Computed values

formula & symmetry & system & measured & functional & remark & highest-frequency Γ mode without LO–TO splitting [cm-1] \\
\hline
Ga2AlAs3 & P3m1 & - & - & PET-OMAD-S+D3(BJ) (machine-learned potential) & without LO-TO splitting & 369 \\
BaAg2ZrTe4 & Cmm2 & - & - & GGA-PBE & without LO-TO splitting & 232 \\
Sn2GeSi & Pmm2 & - & - & GGA-PBE & without LO-TO splitting & 329 \\
PbZnTe2 & P-4m2 & in the HgZnTe2 lattice & - & GGA-PBEsol & without LO-TO splitting & 221 \\
Ga2AlAsSb2 & P3m1 & - & - & r²SCAN & without LO-TO splitting & 357 \\
TiSi & P4/nmm & - & - & GGA-PBEsol & without LO-TO splitting & 284 \\
GaBPSb & P3m1 & +1.6% (10-10) biaxial strain & - & PET-MAD-S 1.6 (machine-learned potential) & without LO-TO splitting & 649 \\
AgZn2InSe4 & I-42m & - & - & SevenNet-0 (machine-learned potential) & without LO-TO splitting & 196 \\
Pb2BiTaO6 & P4/mmm & - & - & MACE-MPA-0 (machine-learned potential) & without LO-TO splitting & 759 \\
Na2O & Pn-3m & in the Ag2O lattice & - & GGA-PBEsol & without LO-TO splitting & 596 \\
LiCoSc2 & Fm-3m & in the LiRhSc2 lattice & - & GGA-PBEsol & doubtful: differences from other cells or methods may come from unequal k-meshes, smearings or other settings; without LO-TO splitting & 396 \\
B2 ZrRu & Pm-3m & 20 GPa & - & GGA-PBEsol & without LO-TO splitting & 228 \\
GeSi7 & Cm & 1.5 GPa & - & GGA-PBEsol & without LO-TO splitting & 509 \\
Ge5Si3 & P3m1 & uniaxial [1-100] strain of +1.2% & - & PET-MAD-S 1.6 (machine-learned potential) & without LO-TO splitting & 477 \\
PbSc2ZrO6 & I-42m & - & - & SevenNet-l3i5 (machine-learned potential) & without LO-TO splitting & 708 \\
α-quartz GeO2 & - & 4.5 GPa & GeO2 (P3121) at ambient pressure: highest zone-centre phonon = 960 cm⁻¹ (Raman) & PET-OMat-S (machine-learned potential) & without LO-TO splitting & 878 \\
Co4Cu & Cm & - & - & MEAM (force field) & without LO-TO splitting & 260 \\
NbSi7C8 & P3m1 & - & - & PET-OMAD-S (machine-learned potential) & without LO-TO splitting & 888 \\
SrMg2Al2 & Cm & - & - & PET-OMat-S (machine-learned potential) & without LO-TO splitting & 333 \\
L12 Pd3Au & Pm-3m & -1% (110) biaxial strain & - & EAM (force field) & without LO-TO splitting & 196 \\
HgZnS2 & P3m1 & - & - & PBE+D3(BJ) & without LO-TO splitting & 328 \\
Cu2O & Pn-3m & - & highest zone-centre phonon = 605 cm⁻¹ (cuprite, single crystal, infrared reflectance with Kramers-Kronig transformation) & DFT-LDA & without LO-TO splitting & 685 \\
ZnSnO3 & P2/c & under biaxial strain of -3% in the (001) plane, other dimensions fixed & - & MACE-MPA-0+D3(BJ) (machine-learned potential) & without LO-TO splitting & 677 \\
MoWS4 & P-6m2 & under biaxial strain of +2% in the (0001) plane, other dimensions fixed & - & optB88-vdW & without LO-TO splitting & 440 \\
wurtzite AlP & P63mc & uniaxial [11-20] strain of +3% & - & GGA-PBEsol & without LO-TO splitting & 426 \\
MgZnO2 & I41/amd & uniaxial [100] strain of -0.5% & - & GGA-PBEsol & without LO-TO splitting & 490 \\
LaBi2 & Cmce & - & - & PET-OMat-S (machine-learned potential) & without LO-TO splitting & 124 \\
Cr6PGe5 & R32 & - & - & SevenNet-l3i5 (machine-learned potential) & doubtful: it relaxed to a cell whose proportions differ from the given one's by over 8%; without LO-TO splitting & 321 \\
NbP & P-6m2 & - & NbP (I41md): highest zone-centre phonon = 391 cm⁻¹ (single crystal, Raman at room temperature) & optB88-vdW & without LO-TO splitting & 356 \\
GeSi5 & P31m & in the SnSi5 lattice & - & GFN1-xTB (tight binding) & without LO-TO splitting & 410 \\
Ga3As2Bi & I-4m2 & - & - & PET-OMAD-S (machine-learned potential) & without LO-TO splitting & 239 \\
Al2AsSb & P-4m2 & - & - & PET-OMat-S (machine-learned potential) & without LO-TO splitting & 348 \\